r²SCAN run on CaNH (R3m) finished: formation energy = -0.9 eV/atom
GGA-PBE run on CaPt₃ (Pm3̄m) finished: magnetic moment per atom = 0.0 μB per atom
r²SCAN run on Na2Be(N3)N (Aea2) finished: formation energy = -0.3 eV/atom
r²SCAN+rVV10 run on KIO₂F₂ (Pca2₁) finished: volume per atom = 17 A^3/atom; vs observed: volume = 17.53 Å³/atom (diffraction)
r²SCAN+rVV10 run on YGaS3 (R3m) finished: formation energy = -1.5 eV/atom
G0W0 with spin-orbit coupling run on CaWO4 (I41/a) finished: calculated Eg = 6.5 eV
LDA run on CaGeN₂ (P2₁2₁2₁) finished: magnetic moment per atom = 0.0 μB per atom
r²SCAN run on RaCa₂ (P6₃/mmc) finished: volume per atom = 55 A^3/atom
r²SCAN+rVV10 run on Bi₄O₇ (P2₁2₁2₁), spin polarization neglected finished: crystallographic density Dx = 9.42 g cm⁻³
HSE run on CeThN₂Te (P3m1) finished: calculated Eg = 1.1 eV
linear response in r²SCAN run on Zr₄Ni₄Pb₃Bi (P4̄3m) finished: r2SCAN electron-phonon coupling strength = 0.14
r²SCAN, harmonic run on MoO3 (P31m) finished: r2SCAN-calculated lowest optical vibrational frequency at Γ (minus sign for imaginary modes) = 121 cm⁻¹, r2SCAN maximum zone-center phonon frequency without the nonanalytic correction = 962 cm⁻¹, ω_min at cell-doubling q-points (r2SCAN, negative if imaginary) = -37 cm⁻¹, frequency of the most unstable phonon mode from r2SCAN (negative, or 0 if all modes are stable) = -37 cm⁻¹, upper limit of the r2SCAN phonon spectrum = 1020 cm⁻¹; vs observed: MoO3 (Pnma): highest zone-centre phonon = 1000 cm⁻¹ (298 K, b_u Mo-O1 stretch, infrared spectroscopy)
RPBE run on Pd2Cu2Zn3Sn (R-3m), compare: mixture finished: RPBE band gap = 0.00 eV
r²SCAN+rVV10 run on HfTaPb₅Te (P4/nmm) finished: net transport spin polarization along the majority-spin direction = 0.0 %, r.m.s. velocity on the Fermi surface = 6.25 10⁵ m/s, minimum plasma energy ħω_p over all directions = 1.27 eV, ρ × λ = 18.4 10⁻¹⁶ Ω m², minimum ρλ over the transport axes = 12.8 10⁻¹⁶ Ω m², ρλ figure of merit along the least favorable axis = 156.6 10⁻¹⁶ Ω m²
r²SCAN, for the best-conducting or the mean polarisation run on RbBaBiBr₂ (P4/nmm) finished: energy of the first plasmon for the polarisation of highest conductivity or averaged over polarisations = 2.18 eV
r²SCAN+rVV10 run on Mg₂B₂O₅ (P1̄) finished: volume per atom = 9 A^3/atom; vs observed: volume = 9.57 Å³/atom (diffraction)
AMSET in r²SCAN with spin-orbit coupling run on CaHI (P4/nmm) finished: hole mobility at 300 K (AMSET) = 18 cm²/Vs, maximum p-type power factor at 300 K from AMSET = 4.6 μW/(cm K²), thermoelectric power from AMSET for 10¹⁹ holes/cm³ at 300 K = 260 μV K⁻¹
r²SCAN+rVV10 run on LiCrTe₂ (P3̄m1) finished: hole effective mass in the heaviest direction = 1.23 m_0, energy separation between the highest and second-highest valence bands at the VBM k-point = 0.27 eV, smallest vertical gap to the next band up among states near the conduction band edge = 0.17 eV, minimum energy spacing between the highest and second-highest valence bands near the band edge = 0.01 eV
r²SCAN+rVV10 run on Rb2PoBr6 (I4/m) finished: electron Fröhlich coupling constant α = 2.94, Eb of the large electron polaron = 46.1 meV, Fröhlich hole–LO-phonon coupling constant α = 5.16, Fröhlich polaron binding energy for holes = 85.3 meV, mean LO-phonon energy ELO = 15 meV, zero-frequency permittivity ε(0) used in polaron modelling = 7.3
HSE run on LiV₂ReO₉ (P4/n) finished: volume per atom = 17 A^3/atom
r²SCAN run on C15 TiBe₂ finished: formation energy = -0.3 eV/atom
r²SCAN+rVV10 run on K2Na(BF4)3 (P21) finished: volume per atom = 15 A^3/atom
isotropic Eliashberg theory in PBEsol run on Pt₇Al (Fm3̄m) finished: isotropic Eliashberg Tc = 0.5 K
r²SCAN run on YTe₇ (Pm3̄m) finished: crystallographic density Dx = 6.22 g cm⁻³, signed distance to the hull of all other phases (positive above) = 237 meV atom⁻¹, cohesion energy = 2.79 eV/atom, total density of states (TDOS) at EF = 0.55 per eV per atom
r²SCAN run on Na₂Pb₂Te₃ (R3̄m) finished: ε_inf = 10.53, frequency of the lowest-lying optic mode at the zone centre = 24 cm⁻¹, frequency of the highest optical mode at the Γ point (LO–TO splitting included) = 182 cm⁻¹, average polar-mode frequency ⟨ω⟩ = 24 cm⁻¹
r²SCAN+rVV10 run on ZrIrBi (F4̄3m) finished: calculated Eg = 0.6 eV
G0W0 from r²SCAN run on SbF₃ (Ama2), start: r²SCAN finished: lowest direct Eg^QP (G0W0 from r2SCAN) = 8.06 eV, smallest vertical gap minus band gap by single-shot GW on r2SCAN orbitals = 0.54 eV
r²SCAN run on CaPb₄(PO₄)₃(OH) (P3) finished: magnetic moment per atom = 0.0 μB per atom
rev-vdW-DF2 run on ZrBr (R3̄m) finished: volume per atom = 25 A^3/atom; vs observed: volume = 24.86 Å³/atom (diffraction)
an independent-particle absorption spectrum (r²SCAN+rVV10, shifted to HSE06's gap) run on MgNb2O6 (Pbcn), gap: HSE06, wavelength: 589, thickness: 500 finished: calculated absorption onset offset E_onset − Eg = 0.09 eV, RI at 589 nm = 2.21, birefringence at 589 nm = 0.112
r²SCAN run on KLiI2 (Pna21) finished: volume per atom = 38 A^3/atom
r²SCAN+rVV10 run on K₂MoSe₄ (Pnma) finished: static εr = 9